C4H6O3S2 (P21/c): calculated and measured properties

Volume. Experiment gives 11.58 Å³/atom (150 K, diffraction). Calculations give 10.97 Å³/atom with r2SCAN+rVV10.